Calculated properties

t-tellurium / PBE+D3 / average volume per atom: 33.4 Å³/atom [experimental value: volume = 34.00 Å³/atom (diffraction)]